## Ca₂NH [#166]
DFT-LDA results
ΔEf: -1.09 eV/atom

## ScBiAs2O8 [Pnc2]
GAM results
electron effective mass: 3.64 m0

## Zr5Ni3 [P4/mmm]
PET-OMat-S (machine-learned potential) results
Hill-averaged shear modulus GH: 32.84 GPa
Young's modulus E in the Hill approximation: 89.83 GPa
elastic stiffness constant C11: 167.4 GPa
elastic stiffness constant C12: 85.36 GPa
elastic stiffness constant C13: 94.52 GPa
elastic stiffness constant C33: 138.0 GPa

## ScAsO₄ [#65]
GGA-PBEsol results
remark: doubtful
one-third of the trace of the high-frequency dielectric tensor: 4.867
n∞ (orientational average): 2.206

## VLuO₄ [#63]
GGA-PBEsol results
cell volume per atom: 14.2 A^3/atom
experiment: VLuO4 (I41/amd): volume = 12.80 Å³/atom (298 K, diffraction)

## ZnMg₂O₃ [#139], -0.8% uniaxial strain along [001]
GGA-PBEsol results
cell volume per atom: 9.5 A^3/atom

## MgY2F8 [C2/m]
HSE results
calculated VBM–CBM gap: 9.58 eV

## AgSe [C2/m]
r2SCAN+rVV10 results
density of electronic states g(E) within roughly 0.4 eV on either side of the Fermi level: 0.408 states/eV per atom
max. Γ phonon freq. (computed cell): 204.8 cm^-1

## Lu2Ti2O7 [C2/m], -1.5% uniaxial strain along [001]
HSE results
longest Lu–X distance (X = first-shell neighbor): 2.251 Å
average lateral strain: 0.509 %

## NbOFBr₂ [#5]
rVV10 results
calculated VBM–CBM gap: 2.00 eV

## Ru₂HfZr [#225]
AM05 results
density of electronic states g(E) within roughly 0.2 eV on either side of the Fermi level: 0.227 states/eV per atom
mean Fermi speed: 4.580 10⁵ m/s

## D022 Ga₃Nb, +1.6% uniaxial strain along [001]
HSEsol results
remark: without LO-TO splitting
top zone-centre optical mode: 260 cm^-1

## VZrI₆ [#162], at 4 GPa
r2SCAN+D3(BJ) results
remark: not the ground state
lattice parameter a: 6.742 Å
unit-cell edge length c: 6.482 Å
ρ_calc: 5.881 g cm⁻³
mean distance to the closest neighbouring atom: 2.785 Å
shortest bond length from Zr to its first coordination sphere: 2.824 Å
longest Zr–X distance (X = first-shell neighbor): 2.824 Å

## GaMnGe [#69]
PBEsol+DMFT results
remark: doubtful: the result may owe much to the strain of another method's geometry
largest persistent d-electron local moment in the paramagnet: 2.366 μ_B
largest instantaneous d-shell magnetic moment: 2.871 μ_B

## TlNaRb₂I₄ [#10]
r²SCAN results
cell volume per atom: 44.7 A^3/atom

## InPd₂Sr [#194]
GGA-PBEsol results
cell volume per atom: 23.0 A^3/atom

## CaBaAs₂ [#187], +2% uniaxial strain along [1-100]
HSEsol+SOC results
cell volume per atom: 30.8 A^3/atom

## LaSc [#129]
WC results
density of electronic states g(E) within roughly 0.2 eV on either side of the Fermi level: 1.818 states/eV per atom

## Sn₄Sr₃BaO₁₂ [#123]
rigid-ion Morse (force field) results
cell volume per atom: 13.6 A^3/atom

## hexagonal diamond Si [P63/mmc], +3% biaxial strain in the (10-10) plane
GFN1-xTB (tight binding) results
strain energy Es: 19.66 meV per atom
average in-plane stress (tensile positive): 4.454 GPa

## S [#154], +1.2% shear strain between [1-100] and [11-20]
r2SCAN+D3(BJ) results
strain energy Es: 0.062 meV per atom
shearing stress (τ): 0.079 GPa

## Au₂La₂S₅O [#1]
r²SCAN results
electron effective mass: 0.71 m0

## CdCa₄SrSe₆ [#12], -2.4% biaxial strain in the (010) plane
r²SCAN results
lattice parameter a: 7.096 Å
unit-cell edge length b: 12.94 Å
unit-cell edge length c: 7.091 Å
ρ_calc: 4.502 g cm⁻³
mean distance to the closest neighbouring atom: 2.862 Å
shortest bond length from Se to its first coordination sphere: 2.741 Å

## TaNbW6 [P4/mmm]
LAK results
cell volume per atom: 16.7 A^3/atom

## Rb2NaInI4 [P2/m]
r²SCAN results
ρ_calc: 3.813 g cm⁻³
mean distance to the closest neighbouring atom: 3.451 Å
lattice parameter a: 8.665 Å
unit-cell edge length b: 4.985 Å
unit-cell edge length c: 8.712 Å
angle between the a and c axes of the conventional cell: 109.2 degrees

## Ag₄TeS₇ [#1]
GGA-PBEsol results
softest optical mode frequency at q = 0 (negative if unstable): 33.02 cm^-1

## Hf2TiNbN [P4/mmm]
GGA-PBEsol results
ρ_calc: 10.56 g cm⁻³
mean distance to the closest neighbouring atom: 2.304 Å
lattice parameter a: 4.460 Å
unit-cell edge length c: 4.047 Å
average nearest-neighbor distance at the 12-coordinate Nb site: 3.059 Å

## Ta₃AsP₂ [#187]
GGA-PBEsol results
cell volume per atom: 16.0 A^3/atom

## GaPt₂Mg [#139]
PET-OMat-S (machine-learned potential) results
remark: without LO-TO splitting
top zone-centre optical mode: 292 cm^-1

## GaNb [#63]
r²SCAN results
ρ_calc: 8.196 g cm⁻³
mean distance to the closest neighbouring atom: 2.540 Å
lattice parameter a: 3.542 Å
unit-cell edge length b: 9.928 Å
unit-cell edge length c: 3.748 Å
average nearest-neighbor distance at the 2-coordinate Ga site: 2.442 Å

## Zr3Cu2 [I4/mmm], at 4 GPa
GGA-PBEsol results
softest optical mode frequency at q = 0 (negative if unstable): 110.1 cm^-1

## Bi₂Ag₂RbNaK₂ [#6]
GGA-PBEsol results
remark: doubtful
one-third of the trace of the high-frequency dielectric tensor: 9.883
n∞ (orientational average): 3.144